First-principles data

C<sub>4</sub>H<sub>10</sub>N<sub>2</sub>O<sub>2</sub> in Pnma by rVV10 => cell volume per atom 9.4 Å3/atom [observed: volume = 10.03 Å³/atom (293 K, diffraction)]
ZrSnSe2Te2 in P-3m1 by rev-vdW-DF2 => enthalpy of formation -0.65 eV/atom
CaB<sub>2</sub>O<sub>4</sub> (calcium metaborate) in Cccm by DD-r²SCANH => computed direct band gap 9.252 eV, median optical excitation energy 17.65 eV
Nb<sub>10</sub>Pb<sub>7</sub> in P-31m by PBEsol => N(E) within ~0.4 eV of E<sub>F</sub> 0.655 states/eV per atom, polycrystalline shear modulus in the Voigt-Reuss-Hill approximation 46.51 GPa, Young's modulus (Voigt–Reuss–Hill average) 123.1 GPa, second-order elastic constant C<sub>11</sub> 192.1 GPa, second-order elastic constant C<sub>12</sub> 107.5 GPa, second-order elastic constant C<sub>13</sub> 85.36 GPa
Cs<sub>4</sub>Se<sub>2</sub>TeS<sub>3</sub> in Cc, P1 configuration, 62% heteroatomic pairs by PBEsol (remark: doubtful: a label or description may not fit the structure that was computed) => computed band gap 0.79 eV
InAl<sub>3</sub>P<sub>3</sub>Sb in Pmm2, uniaxially strained by +2% along [001] by rSCAN => CBM effective mass 0.31 m₀
LaTiO<sub>3</sub> (lanthanum titanium trioxide) in P3m1, fixed LaScO<sub>3</sub> cell by r²SCAN => mean nearest-neighbour distance 2.185 Å, average distance from the Ti site to its 4 nearest neighbors 2.098 Å
Mg4IrPtAl2 in P-6m2, at 6 GPa by LAK => N(E) within ~0.2 eV of E<sub>F</sub> 0.427 states/eV per atom
Y<sub>2</sub>BiN<sub>2</sub> in I4/mmm by HSE06 => computed band gap 0.00 eV
Fe<sub>3</sub>Pt in Pm-3n, all spins aligned parallel by PBEsol => net spin moment 2.11 μ_B/atom [observed: Fe3Pt (Cu3Au (L1_2) type, ordered, Pm-3m): saturation moment per atom = 2.2 μB (extrapolated to 0 K, magnetization)]
ScNiC<sub>2</sub> in P4/nmm by r²SCAN => second-order elastic constant C<sub>33</sub> 419.6 GPa, second-order elastic constant C<sub>44</sub> 71.95 GPa, VRH Poisson's ratio 0.281, longitudinal wave speed c<sub>L</sub> in a polycrystal 7.971 km s⁻¹, transverse sound velocity v<sub>t</sub> of the polycrystalline aggregate 4.397 km s⁻¹, Debye temperature from elastic constants 673.6 K
SrMg<sub>2</sub>Sb<sub>2</sub>O<sub>8</sub> in R-3, ε<sub>biax</sub> = +1.5% in the (0001) plane by HSE06 => CBM effective mass 0.39 m₀